Computed values

Calculations on ordered Rb0.5K0.5F3 [#12] with r2SCAN yield a Rb 4p PDOS per atom integrated over occupied states of 6.0, a centroid of the occupied Rb 4p PDOS (E_VBM = 0) of -7.26 eV, a K 3p PDOS per atom integrated over occupied states of 6.0, a centroid of the occupied K 3p PDOS (E_VBM = 0) of -9.90 eV, a F 2p PDOS per atom integrated over occupied states of 5.3 and a centroid of the occupied F 2p PDOS (E_VBM = 0) of -2.09 eV.

Calculations on ScMnCoC2 [I-4m2] with r2SCAN yield a shear modulus of 95.0 GPa, a Young's modulus (Y) of 239 GPa, a Poisson ratio of 0.26, a volumetric mass density of 5.90 g/cm3, a bulk modulus (K) of 160 GPa and an AU of 1.5.

With r2SCAN, we obtain for Nb2Rh2GaSb [I-42d] an electron effective mass m* of 0.29 m₀.

With r²SCAN+U, we obtain for Mo3Fe2O8 [#36] a first-order pressure coefficient of the electronic gap of -18.0 meV/GPa, a calculated volumetric deformation potential of the energy gap of 3.21 eV, a calculated dE_g^dir/d ln V of 3.30 eV, a normalized volume derivative of the magnetic moment, (V/M)(dM/dV) of 0.05 and a bulk modulus (K) of 178 GPa. When Mo3Fe2O8 (P63mc) is measured, the bulk modulus is 138.4 GPa (295 K, synchrotron powder XRD in a diamond anvil cell).

With r2SCAN, we obtain for Al9Mg2La [#166] an ε2^inter(3 eV) of 13 and an ε2^inter(5 eV) of 3.3.

Calculations on Sn2In3PtY3 [#189] with r2SCAN yield a partial DOS of Y 4d states at EF per eV and Y atom of 0.72, a partial DOS of Pt 5d states at EF per eV and Pt atom of 0.46, a partial DOS of In 5s states at EF per eV and In atom of 0.11, a partial DOS of In 5p states at EF per eV and In atom of 0.26, a partial DOS of Sn 5s states at EF per eV and Sn atom of 0.056 and a partial DOS of Sn 5p states at EF per eV and Sn atom of 0.19.

With r2SCAN, we obtain for Pd2SrGe [#62] an ε2^inter(3 eV) of 10 and an ε2^inter(5 eV) of 4.7.

With r²SCAN+rVV10, we obtain for ordered Cs0.5Rb0.375Na0.125Cl [#166] an energy offset between the first and second valence bands of 0.00 eV.

Calculations on InLa2K3S6 [#12] with r²SCAN+rVV10 yield a convex hull distance ΔE_hull of 48 meV atom⁻¹, a cohesive energy of the solid of 4.50 eV/atom and a volumetric mass density of 3.59 g/cm3.

Calculations on AlAuCu6 [#187] with r2SCAN yield a ΔEf of -0.10 eV/atom.

Calculations on MoV2B4 [#71] with r2SCAN yield a ħω_p of 5.11 eV, a √⟨v_F²⟩ of 4.90 ×10⁵ m/s, a resistivity–mean free path product (ρλ) of 9.79 ×10⁻¹⁶ Ω m², a minimum plasma frequency of 4.58 eV, a plasma frequency along the direction where it is highest of 5.58 eV and a product of bulk resistivity and mean free path (ρ0λ) along the optimal axis of 8.06 ×10⁻¹⁶ Ω m².

Calculations on YMg2Au [F-43m] with r2SCAN yield an ε2^inter(0.5 eV) of 30, an ε2^inter(0.75 eV) of 42, an ε2^inter(1 eV) of 40, an ε2^inter(1.25 eV) of 31, an ε2^inter(1.5 eV) of 26 and an ε2^inter(2 eV) of 8.6.

Calculations on Pd14AuSb [Amm2] with r2SCAN yield a Pd–Pd nearest-neighbor distance of 2.76 Å, a shortest Pd–Au distance of 2.77 Å and a shortest Pd–Sb distance of 2.77 Å.

With r2SCAN, we obtain for epsilon-ZrH2 [I4/mmm] an ε2^inter(3 eV) of 11 and an ε2^inter(5 eV) of 4.4.

With r2SCAN, we obtain for Ca2V2O9 [#15] an average net Bader charge per Ca atom of 1.64 e, an average net Bader charge per V atom of 2.26 e and an average net Bader charge per O atom of -0.87 e.

With r²SCAN+U shifted to the HSE06 gap, we obtain for CoTlLi2O4 [#121] a refractive index perpendicular to the c axis at 589 nm of 2.35 and a refractive index at 589 nm for light polarized along c of 2.23.

With r2SCAN, we obtain for M'-type yttrium orthotantalate an elastic stiffness constant C44 of 64.4 GPa, an elastic stiffness constant C55 of 76.9 GPa, an elastic stiffness constant C66 of 74.1 GPa, an elastic stiffness constant C15 of 18.0 GPa, an elastic stiffness constant C25 of -9.7 GPa and an elastic stiffness constant C35 of 13.1 GPa.

With r2SCAN, we obtain for Y2Nb3Si4 [P21/c] an avg. Bader vol. (Y) of 14.8 Å3, an avg. Bader vol. (Nb) of 16.4 Å3 and an avg. Bader vol. (Si) of 20.9 Å3.

Calculations on ZnPt5Mn2 [#55] with r2SCAN (remark: metallic, and in good metals electrons carry most of the heat) yield a Pugh's ratio B/G of 2.55, a longitudinal speed of sound of 4.42 km/s, a S-wave velocity VS of 2.24 km/s, a mean sound speed of 2.51 km/s, a ΘD of 305 K and a glass limit of κ_lat of 0.82 W/mK.

With r²SCAN+rVV10, we obtain for Ba2OI2 [#72] an elastic stiffness constant C11 of 33.3 GPa, an elastic stiffness constant C12 of 23.1 GPa, an elastic stiffness constant C13 of 17.6 GPa, an elastic stiffness constant C22 of 49.1 GPa, an elastic stiffness constant C23 of 13.6 GPa and an elastic stiffness constant C33 of 66.0 GPa.

With r²SCAN+rVV10, we obtain for Ag2Ga12Te19 [P1] a centroid of the occupied Te 5s PDOS (E_VBM = 0) of -11.03 eV, a Te 5p PDOS per atom integrated over occupied states of 4.2 and a centroid of the occupied Te 5p PDOS (E_VBM = 0) of -2.63 eV.

Calculations on Na2PbPuSe4 [P2/m] with r²SCAN+rVV10 yield a volume per atom of 26.6 Å³ per atom.

Calculations on RaRhF6 [R-3m] with r2SCAN yield a m* of holes parallel to the (001) plane of 7.8 m₀ and a mh* (∥ c) of 11 m₀.

With r2SCAN, we obtain for ordered ZrCuGe0.5Si0.5P [#115] a Ge NQCC (absolute value) of 60.0 MHz, a highest-frequency Ge NQR line of 9.99 MHz, a Si-site Vzz of -5.68 ×10²¹ V/m², an EFG asymmetry (Si) of 0.00, a P-site Vzz of 3.50 ×10²¹ V/m² and an EFG asymmetry (P) of 0.00.